First-principles data

Q: What does GW (G0W0@r2SCAN) give for GaAl2N3 [Immm, #71] (+1.5% biaxial strain parallel to (010))?
A: The calculated minimum direct band gap is 4.195 eV.
In experiments on GaAl2N3 (alloy, P63mc), the band gap is 4.87 eV (film, optical transmittance and reflectance).

Task: estimate the mTASK result for GaAlN2 [I-42d] (-2.25% biaxial strain in the (001) plane).
Answer: calculated minimum direct band gap 4.322 eV

Task: estimate the HSE06 result for β-gallium oxide.
Answer: calculated minimum direct band gap 4.217 eV
In the lab, it shows a smallest direct gap of 4.9 eV (β, ARPES).

Q: What does HISS+SOC give for PbSnTeSe [P21/m, #11] (applied [100]–[010] shear of +1.2%)?
A: The calculated minimum direct band gap is 0.628 eV, the strain-induced change in total energy is 0.351 meV per atom and the shear stress is 0.302 GPa.